Computed values

With r²SCAN, we obtain for CuO3Ta (space group C2/m) a calculated VBM–CBM gap of 1.8 eV. Experimentally, CuO3Ta (R-3c) has a band gap of 2.23 eV (powder, diffuse reflectance).

Calculations on CaO7W2 (space group Cmc21) with r²SCAN yield a calculated VBM–CBM gap of 2.1 eV.

Calculations on CdTe2Zn (space group I-42d) with r²SCANh yield a calculated VBM–CBM gap of 1.9 eV.

Calculations on SrPb2SnTe4 (space group R-3m) with HSE06 yield a calculated VBM–CBM gap of 1.2 eV.

Calculations on K2O7S2 (space group C2/c) with HSE06 yield a calculated VBM–CBM gap of 7.5 eV.

Calculations on half-Heusler GePdTi with HSE06 yield a calculated VBM–CBM gap of 1.0 eV.

Calculations on BNi6Si (space group P4/mmm) with r²SCAN yield a calculated VBM–CBM gap of 0.0 eV.

Calculations on N2SiSr (space group P21/c) with HSE06 yield a calculated VBM–CBM gap of 4.1 eV. As measured, N2SiSr (P21/c) has a band gap of 4.2 eV (powder, diffuse reflectance).

Calculations on ClCoTm (space group P-3m1) with r²SCAN+rVV10 (remark: 4f levels left out) yield a calculated VBM–CBM gap of 0.0 eV.

With HSE06, we obtain for AsBePSi (space group I212121) a calculated VBM–CBM gap of 1.5 eV.

Calculations on Cu5FeO8 (space group F-43m) with r²SCAN+U yield a calculated VBM–CBM gap of 0.1 eV.

Calculations on MnS4Zn3 (space group P3m1) with HSE06 yield a calculated VBM–CBM gap of 3.4 eV.

With GW (G0W0 from HSE06), we obtain for SSe4Zn5 (space group R3m) a calculated VBM–CBM gap of 3.0 eV. When ZnS0.2Se0.8 (P63mc) is measured, the band gap is 2.84 eV (nanostructure, UV-vis absorption edge).

With HSE06, we obtain for AgSbTe (space group Pnma) (remark: without spin-orbit coupling) a calculated VBM–CBM gap of 0.1 eV.

Calculations on IrLi5Zn2 (space group R-3m) with r²SCAN yield a calculated VBM–CBM gap of 0.0 eV.

With HSE06, we obtain for Hg3STe2 (space group P3m1) a calculated VBM–CBM gap of 0.0 eV.

Calculations on CuAlGeS4 (space group I-4) with HSE06 yield a calculated VBM–CBM gap of 3.0 eV.

With HSE06, we obtain for Cs2AgNbS4 (space group Fddd) a calculated VBM–CBM gap of 3.2 eV.

Calculations on CaMgS2 (space group R-3m) with HSE06 yield a calculated VBM–CBM gap of 3.8 eV.

With HSE06, we obtain for Sr2Pb3O8 (space group C2/m) a calculated VBM–CBM gap of 2.5 eV.

Calculations on O4TiV2 (space group Fd-3m) with HSE06 yield a calculated VBM–CBM gap of 2.2 eV.

With HSE06, we obtain for O6SbSr2Tl (space group R-3) a calculated VBM–CBM gap of 2.4 eV.

Calculations on Ca4HgO5 (space group C2/m) with GW (G0W0 from r²SCAN) yield a calculated VBM–CBM gap of 3.3 eV.

With GW (G0W0 from r²SCAN), we obtain for C4H2ON3ClF6 (space group P-1) a calculated VBM–CBM gap of 6.5 eV.